Computed values

Task: estimate the r²SCAN result for BaPd2PbAs [P4/nmm].
Answer: ρ_calc 9.01 g/cc, formation energy ΔEcp relative to the most competing phases 30 meV/atom, cohesive energy per atom 3.91 eV/atom and DOS at EF 0.57 per eV per atom

Task: estimate the r²SCAN result for CaMg2Au [Cmcm].
Answer: formation energy per atom -0.5 eV/atom

Task: estimate the RPBE result for the (010) surface of eta2-CuAl [C2/m] (remark: on (010), nearest to Al).
Answer: Ea(N2(g) dissociative adsorption, RPBE) 1.34 eV and RPBE dissociative adsorption energy of N2 (adjacent fragments) 0.16 eV

Task: estimate the rev-vdW-DF2 result for (SF6)7(SeF6) [Im-3m].
Answer: ρ_calc 2.48 g/cc and formation energy ΔEcp relative to the most competing phases 7 meV/atom

Task: estimate the G0W0@r²SCAN result for InGa2Te3 [C2/m].
Answer: theoretical G₀W₀ gap 1.82 eV

Q: What does r²SCAN give for BaSm2FeTe5 [I4/mcm] (remark: 4f moments left out)?
A: The net magnetization is 0.0 μB/atom.

Q: What does r²SCAN give for a single gallium impurity atom in NiPdSi2 [Pmc21]?
A: The E_sol(Ga) is -0.26 eV, the E_sol(Ga) at the solubility limit is 0.07 eV and the misfit volume of Ga is 1.7 Å3.

Q: What does the study of adsorption in BEEF-vdW (on RPBE's structures) give for the (001) surface of ScMoO2 [P2/c]?
A: The BEEF-vdW ensemble uncertainty in the O adsorption energy is 0.44 eV, the BEEF-vdW ensemble uncertainty in the N adsorption energy is 0.31 eV and the BEEF-vdW ensemble standard deviation of E_ads(N) − E_ads(O) is 0.18 eV.

Task: estimate the r²SCAN result for a neutral N vacancy in SmBN2 [R-3c] (N-rich).
Answer: formation energy 4.7 eV

Task: estimate the r²SCAN, with faces that a learned potential relaxed and DFT didn't result for ordered Hf0.2Zr0.8N [R-3m].
Answer: energy of formation of a 5 nm nanocrystal based on surface slabs optimised with an ML potential instead of DFT -1.714 eV/atom

Task: estimate the r²SCAN result for Mg4Ag3Tl [P4/mmm].
Answer: ρ_calc 6.66 g/cc, formation energy ΔEcp relative to the most competing phases 12 meV/atom, cohesive energy per atom 2.35 eV/atom and DOS at EF 0.29 per eV per atom

Q: What does HSE06 give for InGa2P3 [Cc]?
A: The theoretical band-gap energy is 2.2 eV.

Task: estimate the r²SCAN result for RhZr7O16 [P1] (remark: the magnetic order is undecided).
Answer: net magnetization 0.0 μB/atom

Q: What does a learned potential give for FeCo4Ni7 [P-1] (pair: Co Ni)?
A: The minimum ΔE_swap for one atom pair (MLIP energies and geometries, no DFT relaxation) is -0.03 eV and the MLIP energy of the most stable alternative ordering relative to the crystal (smallest cells, or any cell if clearly below the crystal, relaxed with the MLIP but not DFT) is -1 meV/atom.

Task: estimate the r²SCAN result for a (100)-oriented Hf3Pb surface [I4/mmm].
Answer: γ_surf 1.6 J m⁻²

Task: estimate the r²SCAN+rVV10 result for Sc4GeS3 [C2/m] (remark: 100% if the elements aren't told apart).
Answer: percentage area of the main crystallographic form in the equilibrium habit 68 %

Task: estimate the r²SCAN+U+rVV10 result for the (10-1) facet of BiNiO(AsO4) [P-1].
Answer: γ_surf 0.9 J m⁻²

Q: What does r²SCAN+rVV10 give for a (110)-oriented AgCuZnSiTe4 surface [I-4]?
A: The γ_surf is 0.6 J m⁻².

Task: estimate the r²SCAN+U result for the (01-1-2) surface of LaY7Cr8Te8O48 [P-1] (remark: may be polar).
Answer: γ_surf 1.3 J m⁻²

Q: What does r²SCAN give for δ-Pd2Al3 [P-3m1]?
A: The volume is 16 A^3/atom.

Q: What does r²SCAN give for Rh2VSn [I4/mmm]?
A: The volume is 15 A^3/atom.
As measured, it has a volume of 15.04 Å³/atom (diffraction).

Task: estimate the r²SCAN result for the (103) surface of chalcopyrite CdGeP2 [I-42d].
Answer: γ_surf 0.8 J m⁻²

Task: estimate the r²SCAN+rVV10 result for K2HgTe2 [Ibam].
Answer: volume 38 A^3/atom

Q: What does HSE06 give for U(C2O4)2·2H2O [C2/c]?
A: The theoretical Eg (direct) is 3.17 eV.

Task: estimate the r²SCAN result for a (111)-oriented TaGe surface [Cmcm].
Answer: γ_surf 0.9 J m⁻²

Task: estimate the r²SCAN result for Ti4CrGe3 [P-31m].
Answer: largest local moment 1.75 Bohr magnetons, magnetization 0.07 T, absolute spin polarisation at the Fermi level 37 % and energy advantage of parallel spin alignment over the best alternative arrangement 38 meV per magnetic atom

Task: estimate the r²SCAN+rVV10 result for PdTiTe2 [P-3m1].
Answer: G-modulus 34 GPa and Young's modulus 91 GPa

Task: estimate the DD-r²SCANH with spin-orbit coupling result for ordered CdTe0.8Se0.2 [P3m1].
Answer: theoretical band-gap energy 1.2 eV
As measured, CdTe0.8Se0.2 (alloy, F-43m) has a band gap of 1.43 eV (photoluminescence).

Q: What does HSE06 give for Sr16Ge15NbO48 [Fm-3m]?
A: The formation energy per atom is -2.3 eV/atom.

Task: estimate the r²SCAN+rVV10 result for WB4 [P63/mmc].
Answer: G-modulus 232 GPa and Young's modulus 556 GPa

Q: What does r²SCAN+rVV10 give for ordered Cd0.4Zn0.6S [R3m]?
A: The net magnetization is 0.0 μB/atom.

Q: What does r²SCANh give for a neutral O monovacancy in NbO(AsO4) [P4/n] (O-rich)?
A: The formation energy is 2.6 eV.